First-principles data

[r²SCAN+D3(BJ)-ATM] NiAs-type SnCu, neutral Va_Sn defect, 32-atom simulation cell, Cu-rich chemical potentials (remark: doubtful): energy of formation = 1.75 eV
[LDA] ordered In0.5Ga0.5Se0.5Te0.5 (R3m), 2D form, 3-layer-thick film (remark: doubtful): CBM depth below vacuum = 3.91 eV
[GLLB-SC] Zn3S2Se (Imm2): calculated min. direct gap = 3.024 eV
[LDA] CdZn5O6 (P3m1), S substituting for O (site 4 of 6), 1 in 24 (remark: doubtful: it includes the strain energy of another functional's geometry): substitutional energy = 2.09 eV
[PBEsol] VW2 (001) surface (Fmmm), film 6.5 angstroms in thickness: surface energy σ = 3.44 J/m2
[PBE] L12 Pt3Ni (111) surface, film 9.0 angstroms in thickness (remark: not the ground state): ⟨d_NN⟩ = 2.703 angstrom, distance between the top and bottom atomic planes of the slab = 6.700 angstrom, shortest interatomic contact = 2.692 angstrom
[SevenNet-l3i5 (machine-learned potential)] MgMnGe (100) surface (P4/nmm), film 5.8 angstroms in thickness: surface energy σ = 0.96 J/m2
[SCAN] GaAl2PAs2 (P3m1): calculated min. direct gap = 1.779 eV
[PBE+D3] ordered In0.5Ga0.5Se (Cm), 2D form, 2-layer-thick film (remark: doubtful): CBM depth below vacuum = 4.38 eV
[HSE06@PBE] zinc-blende InP (F-43m), (110) surface, 4.2 Å film: CBM depth below vacuum = 3.39 eV [observed: electron affinity = 4.4 eV ((110) face, derived from the photoelectric threshold)]
[r²SCAN] rock salt TiC (Fm-3m), Hf_Ti defect, site fraction 1/16: substitutional energy = 0.14 eV
[r²SCAN] LaYO3 (R32), neutral Va_O defect (site 1 of 2), 40-atom simulation cell: mean radial displacement of the defect's first coordination shell (positive outward) = 0.043 angstrom, maximum host-atom displacement Δr_max = 0.065 angstrom
[r²SCAN] ordered GeS0.5Se0.5, 2D form: E_vac − E_VBM = 4.41 eV
[PBEsol] TaVNbWO8 (Imm2): cell length a = 6.686 angstrom, unit-cell parameter b = 6.775 angstrom, c-axis length = 5.791 angstrom, theoretical density = 8.060 g/cm^3, ⟨d_NN⟩ = 1.947 angstrom, shortest interatomic contact = 1.869 angstrom
[PBE] HfZrSiGeO8 (I-4): ΔE_f = -2.78 eV per atom
[PBEsol] ScInO3 (R-3): incompressibility = 177 GPa
[PBE] Ag3Pt (Pm-3m): theoretical density = 12.60 g/cm^3, ⟨d_NN⟩ = 2.891 angstrom, cell length a = 4.089 angstrom, avg. distance from Ag to its 12 NNs = 2.891 angstrom, avg. distance from Pt to its 12 NNs = 2.891 angstrom
[RPBE] YNi2Si2 (I4/mmm), neutral Si vacancy, 25-atom cell, from the pure elements (remark: doubtful: it includes the strain energy of another functional's geometry): energy of formation = 2.65 eV
[PBE0] Ge3Si (P63mc), Al substituting for Ge (next to 1 Ge and 3 Si), under -1.6% of biaxial strain in the (0001) plane, 16.7% Al (remark: doubtful: the step to a band edge, which was taken from another method's bands, may not hold here): calculated gap between the highest occupied and lowest unoccupied levels = 0.000 eV
[PBE] LaYAl2O6 (R32), neutral Va_Al defect, 40-atom supercell, referenced to the pure elements (remark: doubtful: it includes the strain energy of another functional's geometry): energy of formation = 11.75 eV
[PBE] In2GaSb3 (P3m1), neutral Va_In defect (site 2 of 2), 24-atom supercell, referenced to the pure elements (remark: doubtful: it includes the strain energy of another functional's geometry): energy of formation = 1.76 eV
[PET-OMat-S (machine-learned potential)] Bi3SbTe6 (R3m), Hf_Bi defect (site 2 of 3), site fraction 1/12 (remark: doubtful: it includes the strain energy of another functional's geometry): substitutional energy = -1.35 eV
[PBEsol] MoN (110) surface (I4/mmm), film 8.0 angstroms in thickness: density of electronic states g(E) within roughly 0.2 eV on either side of the Fermi level = 0.512 states/eV per atom
[HSE06@PBE] MgHg2Te3 (100) surface (I-4m2), film 6.9 angstroms in thickness: calculated min. direct gap = 1.692 eV
[PBEsol] NbCrN (P4/nmm), (100) surface, 7.5 Å film (remark: doubtful: the cells may be in different spin or electronic states, so their differences needn't come from the stated change): density of electronic states g(E) within roughly 0.2 eV on either side of the Fermi level = 0.603 states/eV per atom
[r²SCAN+rVV10] TaMo2S5Se (Cm), sheet, 1 layer (remark: doubtful): WF = 5.99 eV
[PET-OMAD-S (machine-learned potential)] Ga2Al2N2AsP (P2): highest Gamma-point phonon wavenumber of the calculated cell = 541.9 1/cm, formation energy referenced to the P2221 phases of GaAlNAs and GaAlNP = 3.431 meV per atom
[PBE] rock-salt BaS (Fm-3m), N substituting for S, 25% N (remark: doubtful): largest local spin magnetic moment μ_spin = 0.881 μB
[PBE] Na4Li2MnCl8 (I4/mmm), Se_Cl defect (next to 2 Li and 4 Na), site fraction 1/16: cell length a = 7.903 angstrom, c-axis length = 11.07 angstrom, average distance from the impurity site to the 6 nearest atoms = 2.782 angstrom, ΔV_atom/V_atom = 1.999 %
[PBE] Al3PAs2 (Imm2), neutral Va_P defect, 30-atom supercell, referenced to the pure elements: energy of formation = 4.27 eV
[RPBE] Li2RhPtGa4 (R-3m), Pd_Rh defect, 25% palladium-substituted, +2% equibiaxial strain in (0001) ∥ cubic {111}: density of electronic states g(E) within roughly 0.4 eV on either side of the Fermi level = 0.304 states/eV per atom
[PBEsol] AuInTe2 (P3m1), (11-20) surface, 6.8 Å film: CBM depth below vacuum = 4.48 eV